{"formula": "CdCu3S4", "sg": "P3m1", "xc": "DFT (PBE)", "mean density of states in a window of roughly ±0.4 eV centred on EF [states/eV per atom]": 0.655}
{"formula": "rock-salt hafnium monocarbide(001) slab", "sg": "Fm-3m", "case": "slab thickness = 16.3 Å", "experiment": "HfC (phase not stated): mean surface energy 2.13 J/m² (1723 K, multiphase equilibrium)", "xc": "DFT (PBEsol)", "remark": "doubtful: it includes the strain energy of another functional's geometry", "surface energy σ [J/m2]": 1.99}
{"formula": "Al4P3As(11-20) slab", "sg": "R3m", "case": "slab thickness = 5.9 Å", "xc": "PBE+D3(BJ)", "VBM depth below vacuum [eV]": 5.49}
{"formula": "Zn2SiO4", "sg": "I-42d", "case": "B substituting for Si, 1 in 4", "experiment": "undoped Zn2SiO4 (willemite, R-3): band gap 5.4 eV", "xc": "DFT (PBE)", "calculated largest gap near EF [eV]": 2.464, "calculated E_gap (HOMO-LUMO) [eV]": 0.000}
{"formula": "pyrite-type nickel diarsenide(001) slab", "sg": "Pa-3", "case": "slab thickness = 5.8 Å", "xc": "r2SCAN meta-GGA", "remark": "doubtful", "mean density of states in a window of roughly ±0.2 eV centred on EF [states/eV per atom]": 0.160}
{"formula": "scheelite-type zirconium germanate(001) slab", "case": "slab thickness = 10.5 Å", "xc": "DFT (PBEsol)", "calculated VBM–CBM gap [eV]": 3.79}
{"formula": "AlAg3", "sg": "Pm-3m", "xc": "optB88-vdW", "remark": "doubtful", "mixing energy relative to Ag and Al in the Fm-3m structure [meV per atom]": -22.54}
{"formula": "GaBN2", "sg": "P3m1", "case": "neutral B vacancy, 36-atom supercell, elemental reference states", "xc": "TPSS", "remark": "doubtful: it includes the strain energy of another functional's geometry", "defect formation energy [eV]": 5.83}
{"formula": "WSSe", "sg": "P-3m1", "case": "atomically thin sheet, thickness of 2 layers", "xc": "r2SCAN meta-GGA", "VBM depth below vacuum [eV]": 5.80}
{"formula": "calcium iodide(001) slab", "sg": "Pnnm", "case": "slab thickness = 6.8 Å", "xc": "PBEsol+D3(BJ)", "remark": "doubtful: it includes the strain energy of another functional's geometry", "surface energy σ [J/m2]": 0.49}
{"formula": "In3P2Sb(010) slab", "sg": "Imm2", "case": "slab thickness = 12.9 Å", "xc": "rSCAN", "calculated lowest direct band-gap energy E_dir [eV]": 0.727}
{"formula": "Li2PdGa(110) slab", "sg": "F-43m", "case": "slab thickness = 8.5 Å", "xc": "DFT (PBEsol)", "average nearest-neighbour interatomic distance [Å]": 2.531, "separation of the film's two opposite outermost atomic planes [Å]": 7.030, "shortest nearest-neighbor distance [Å]": 2.473}
{"formula": "MoGeSi", "sg": "I4mm", "xc": "r2SCAN meta-GGA", "remark": "without LO-TO splitting", "maximum zone-center phonon frequency (no LO-TO splitting) [cm⁻¹]": 366}
{"formula": "InAlAsSb(11-20) slab", "sg": "R3m", "case": "slab thickness = 3.9 Å", "xc": "DFT (PBE)", "calculated VBM–CBM gap [eV]": 1.09}
{"formula": "Tl8SeS4Te3", "sg": "Cmm2", "case": "neutral Se-on-Te antisite defect (site 2 of 2), 32-atom supercell, elemental reference states", "xc": "DFT (PBEsol)", "defect formation energy [eV]": -0.21}
{"formula": "HfZr5Au2Ag(100) slab", "sg": "Fmm2", "case": "slab thickness = 9.2 Å", "xc": "DFT (PBEsol)", "E_vac − EF [eV]": 3.85}
{"formula": "GaAl5As6(100) slab", "sg": "C2/m", "case": "slab thickness = 20.0 Å", "xc": "DFT (PBE)", "E_vac − EF [eV]": 4.68}
{"formula": "PtPd3Ni2Si3(010) slab", "sg": "Amm2", "case": "slab thickness = 21.1 Å", "xc": "DFT (PBEsol)", "E_vac − EF [eV]": 4.79}
{"formula": "α-calcium", "experiment": "bulk modulus 18.4 GPa (fcc)", "xc": "r2SCAN+D3(BJ)", "K0 [GPa]": 19}
{"formula": "TiMo3", "sg": "Pm-3n", "xc": "DFT (PBEsol)", "mean density of states in a window of roughly ±0.4 eV centred on EF [states/eV per atom]": 0.883}
{"formula": "GeSiO4", "sg": "Cmmm", "xc": "DFT (PBE)", "calculated VBM–CBM gap [eV]": 2.71}
{"formula": "θ-tantalum mononitride(11-20) slab", "sg": "P-6m2", "case": "slab thickness = 5.9 Å", "experiment": "TaN (phase not stated): work function 4.3 eV (film, approximate, gate metal)", "xc": "DFT (PBEsol)", "E_vac − EF [eV]": 4.45}
{"formula": "hafnium titanate", "sg": "P2_1/m", "experiment": "HfTiO4 (Pbcn): density 7.21 g/cm³", "xc": "DFT (PBEsol)", "mass density [g cm⁻³]": 4.375, "average nearest-neighbour interatomic distance [Å]": 1.881, "a-axis lattice constant [Å]": 6.177, "lattice constant b [Å]": 3.850, "c-axis length [Å]": 9.271, "β (conventional cell) [°]": 91.33}
{"formula": "β-silicon nitride(0001) slab", "case": "slab thickness = 5.9 Å", "experiment": "Si3N4 (phase not stated): mean surface energy 1.8 J/m² (powder, clean, not oxidised)", "xc": "WC", "surface energy σ [J/m2]": 2.89}
{"formula": "PdPtSbSn(11-20) slab", "sg": "P3m1", "case": "slab thickness = 8.2 Å", "xc": "DFT (PBE)", "E_vac − EF [eV]": 4.67}
{"formula": "rock-salt tin monoselenide", "sg": "Fm-3m", "case": "Al on the Sn site, substitution level 1/16", "xc": "DFT (PBE)", "remark": "doubtful: it includes the strain energy of another functional's geometry", "substitutional energy [eV]": 0.35}
{"formula": "InGa3AsPSb2", "sg": "Cm", "xc": "MACE-MPA-0 (machine-learned potential)", "average volume per atom [Å³/atom]": 27.3}
{"formula": "germanium", "experiment": "volume 22.63 Å³/atom (298 K, diffraction)", "xc": "PET-OMAD-S (machine-learned potential)", "average volume per atom [Å³/atom]": 22.8}
{"formula": "rhombohedral BiFeO3", "sg": "R3c", "xc": "DFT (PBE)", "remark": "not the ground state", "average nearest-neighbour interatomic distance [Å]": 2.053}
{"formula": "ZnCdSe2O6", "sg": "P2_1/c", "xc": "DFT-LDA", "average volume per atom [Å³/atom]": 11.7}
{"formula": "AgCuAl3", "sg": "P3m1", "xc": "PET-MAD-S 1.6 (machine-learned potential)", "elastic constant C44 [GPa]": 32.58}
{"formula": "WMoSi4(010) slab", "sg": "Cmmm", "case": "slab thickness = 15.6 Å", "xc": "DFT (PBE)", "mean density of states in a window of roughly ±0.2 eV centred on EF [states/eV per atom]": 0.303}